## L12 Ag3Au (Pm-3m)
EAM (force field) results
V/N: 17 Å3/atom

## Fe3NiSi2 (Amm2)
PET-OMat-S (machine-learned potential) results
V/N: 11 Å3/atom

## CuSr2O3 (No. 71)
GGA-PBE results
V/N: 15 Å3/atom
measured: volume = 14.54 Å³/atom (diffraction)

## MoGeSi (No. 107)
PET-OMat-S (machine-learned potential) results
V/N: 14 Å3/atom

## ordered AgBr0.5Cl0.5 (No. 123)
PET-OMAD-S (machine-learned potential) results
V/N: 22 Å3/atom

## SnPbSeTe (No. 160)
PET-OMat-S (machine-learned potential) results
V/N: 32 Å3/atom

## TaW2ZrSe6S2 (Pm)
r2SCAN+D3(BJ) results
V/N: 21 Å3/atom

## Rb2PdC2 (P-3m1)
PET-OMat-S+D3(BJ) (machine-learned potential) results
V/N: 26 Å3/atom
measured: volume = 26.30 Å³/atom (diffraction)

## InAuSb (No. 38)
MACE-MPA-0 (machine-learned potential) results
remark: doubtful: it relaxed to a cell whose proportions differ from the given one's by over 8%
V/N: 26 Å3/atom

## ordered AlAs0.75Sb0.25 (No. 8)
GGA-PBE results
V/N: 25 Å3/atom

## rock-salt NbC (Fm-3m)
GGA-PBEsol results
V/N: 11 Å3/atom
measured: volume = 11.16 Å³/atom (diffraction)

## ordered Mo0.75W0.25SSe (No. 160)
r2SCAN+D3(BJ) results
V/N: 19 Å3/atom

## CrTi2N3 (No. 164)
GGA-PBEsol results
V/N: 9 Å3/atom

## anatase IrO2 (I41/amd)
r²SCAN results
V/N: 12 Å3/atom
measured: IrO2 (P42/mnm): volume = 10.68 Å³/atom (diffraction)

## SnSi2Ge3 (P3m1)
PET-OMAD-S (machine-learned potential) results
V/N: 24 Å3/atom

## Ti (Fm-3m)
GGA-PBE results
V/N: 17 Å3/atom
measured: Ti (P63/mmc): volume = 17.66 Å³/atom (diffraction)

## NbS (No. 187)
optB88-vdW results
V/N: 16 Å3/atom
measured: volume = 15.55 Å³/atom (diffraction)

## NiCoB2 (No. 11)
GGA-PBEsol results
V/N: 8 Å3/atom

## CaAs2O6 (No. 162)
r2SCAN+D3(BJ) results
V/N: 11 Å3/atom

## PtRu3 (No. 44)
MACE-MPA-0 (machine-learned potential) results
V/N: 14 Å3/atom

## GaS (No. 166)
PBE+D3(BJ) results
V/N: 22 Å3/atom
measured: GaS (P63/mmc): volume = 21.57 Å³/atom (diffraction)

## Ga2PN (P-4m2)
GGA-PBE results
V/N: 16 Å3/atom

## CdAg (No. 221)
r²SCAN results
V/N: 19 Å3/atom
measured: volume = 18.46 Å³/atom (diffraction)

## In6P4SbAs (No. 21)
PET-OMAD-S (machine-learned potential) results
V/N: 27 Å3/atom